Calculated properties

Q: What does HSE06+D3(BJ) give for C₅H₆N₂O₅ (P-1) (P = 3 GPa)?
A: The mean atomic volume is 8 Å³/atom.
Experimentally, C5H6N2O5 (P-1) at ambient pressure has a volume of 9.51 Å³/atom (298 K, diffraction).

Q: What does DFT-PBEsol give for CaCo₇O₁₂ (Im-3) (remark: not the ground state)?
A: The reflectivity at 589 nm is 47.34 %, the n at 589 nm is 2.423, the optical extinction coefficient at a wavelength of 589 nm is 2.586, the n at 193 nm is 1.245 and the optical extinction coefficient at a wavelength of 193 nm is 1.262.

Q: What does mBEEF give for TiTaFeCo (F-43m) (-3% isotropic strain within the (001) plane) (remark: doubtful)?
A: The mean atomic volume is 13 Å³/atom.

Task: estimate the DFT-r2SCAN result for RhPd₇ (Fm-3m).
Answer: mean atomic volume 15 Å³/atom

Task: estimate the AM05 result for Mn₂Ru₃Pt₂Ni₃ (P4/mmm).
Answer: density of states N(E) averaged over approximately EF ± 0.2 eV 1.267 states/eV per atom, spin polarization P close to the Fermi level -0.84 % and highest spin magnetic moment among all atomic sites 2.755 μ_B

Task: estimate the DFT-r2SCAN result for B2 NiTi (P = 16 GPa).
Answer: mean atomic volume 12 Å³/atom
When NiTi (P21/m) at ambient pressure is measured, the volume is 13.70 Å³/atom (diffraction).

Task: estimate the DFT-r2SCAN result for Mg₂GeO₄ (magnesium orthogermanate) (Imma).
Answer: calculated VBM–CBM gap 3.7 eV
When Mg2GeO4 (spinel, Fd-3m) is measured, the optical gap is 5.1 eV (film, spectroscopic ellipsometry).

Task: estimate the rev-vdW-DF2 result for Pd₂Si (palladium silicide) (P-62m) (+2% biaxial (10-10) strain at constant perpendicular cell length).
Answer: calculated VBM–CBM gap 0.0 eV
Experiment gives unstrained Pd2Si (P-62m) a band gap of 0 eV (a metal, no gap).

Task: estimate the rMGGAC result for NbO (Pm-3m) (-1.5% uniaxial strain along [111]).
Answer: density of states N(E) averaged over approximately EF ± 0.2 eV 0.340 states/eV per atom

Q: What does HSE06+D3 give for C4H6I2N2Zn (Cmcm)?
A: The longest N bond length in the first coordination shell is 1.148 Å.

Q: What does DFT-HSE06 give for MoCoSi (F-43m)?
A: The calculated VBM–CBM gap is 0.0 eV.

Q: What does PET-OMat-S (machine-learned potential) give for CrMn2Ni (Fm-3m) (remark: doubtful: the cell is unstable against strain in DFT)?
A: The bulk modulus B is 137 GPa.

Q: What does DFT-r2SCAN give for orthorhombic barium metasilicate (-2.4% isotropic strain within the (001) plane)?
A: The cell parameter a is 4.477 Å, the b-axis lattice constant is 5.483 Å, the cell length c is 12.76 Å, the D_calc is 4.525 g/cc, the mean nearest-neighbour distance is 1.813 Å and the minimum first-shell distance around Ba is 2.603 Å.
Experimentally, BaSiO3 (P212121) has a = 4.585, b = 5.619, c = 12.45 Å (powder XRD, on the paper's own axes). Experimentally, unstrained BaSiO3 (P212121) has a density of 4.44 g/cm³.

Q: What does DFT-r2SCAN give for Ge₇S₂SeTe₄ (R3m) (-0.8% isotropic strain within the (0001) plane)?
A: The cell parameter a is 4.005 Å, the cell length c is 75.96 Å, the D_calc is 5.486 g/cc, the mean nearest-neighbour distance is 2.693 Å, the minimum first-shell distance around Ge is 2.563 Å and the longest Ge bond length in the first coordination shell is 3.291 Å.

Task: estimate the rVV10 result for Sn2S3Te (P3m1).
Answer: mean atomic volume 26 Å³/atom

Q: What does vdW-DF-cx give for C18H16N2O4 (P-1) (-3% biaxial strain in the (100) plane, other dimensions held)?
A: The calculated direct band gap is 2.551 eV.

Q: What does SevenNet-l3i5 (machine-learned potential) give for Na₂GaBO₄ (I-4)?
A: The bulk modulus B is 97 GPa.

Q: What does DFT-r2SCAN give for Cu2HgSnSSe3 (Cm) (-0.5% uniaxial strain along [001])?
A: The cell parameter a is 8.196 Å, the b-axis lattice constant is 8.224 Å, the cell length c is 6.945 Å, the D_calc is 6.241 g/cc, the mean nearest-neighbour distance is 2.398 Å and the minimum first-shell distance around Sn is 2.467 Å.

Task: estimate the PBEsol+SOC result for EuPd5 (P6/mmm) (+0.5% biaxial strain in the (0001) plane).
Answer: net magnetization 1.1 Bohr magnetons per atom

Q: What does MACE-MPA-0 (machine-learned potential) give for LaAlB₂O₆ (R-3) (remark: without LO-TO splitting)?
A: The ω_max(Γ) is 1201 cm^-1.

Task: estimate the DFT-PBEsol result for CdTiVO₄ (Cm) (remark: doubtful).
Answer: mean atomic volume 11 Å³/atom

Task: estimate the DFT-HSE06 result for Mn₂IrO₄ (Cmmm).
Answer: calculated VBM–CBM gap 0.0 eV

Q: What does vdW-DF-cx give for LaFI2 (R3m) (remark: doubtful)?
A: The electron effective mass m* is 2.23 m₀.

Q: What does DFT (LDA) give for Zn4GaAlO7 (P63/mmc) (on the lattice of Zn4InAlO7)?
A: The electron effective mass m* is 0.23 m₀.

Task: estimate the DFT-r2SCAN result for Mo₂TaNbAs₆ (Cm) (P = 12 GPa).
Answer: cell parameter a 13.23 Å, b-axis lattice constant 3.213 Å, cell length c 9.624 Å, D_calc 9.055 g/cc, mean nearest-neighbour distance 2.486 Å and minimum first-shell distance around Nb 2.531 Å

Q: What does PET-OMat-S (machine-learned potential) give for Ta₃W₂Nb (Cmmm)?
A: The formation enthalpy is -0.1 eV per atom.

Task: estimate the DFT-r2SCAN result for Mn3CuAl4 (Pmmm) (+1.2% biaxial strain in the (001) plane).
Answer: net magnetization 1.0 Bohr magnetons per atom

Q: What does BEEF-vdW give for Cu₄Zn₂SiGeS₈ (C2) (uniaxially strained by +3% along [010], zero transverse strain)?
A: The electron effective mass m* is 0.21 m₀.

Q: What does SCAN+rVV10 give for Sc₃Ga₂N₅ (I-4m2) (-2.4% isotropic strain within the (001) plane)?
A: The calculated direct band gap is 2.177 eV.

Q: What does GFN1-xTB (tight binding) give for Ga₄AlInN₆ (Cmmm) (+0.8% uniaxial deformation along [001]) (remark: without LO-TO splitting)?
A: The ω_max(Γ) is 447 cm^-1.

Q: What does PET-OMat-S (machine-learned potential) give for SrMgLiSi₂ (P4₂/mmc)?
A: The mean atomic volume is 22 Å³/atom.

Task: estimate the DFT-HSE06 result for CaO₂ (calcium peroxide) (Pa-3).
Answer: calculated direct band gap 5.798 eV and hole effective mass (harmonic mean over directions) 1.932 m₀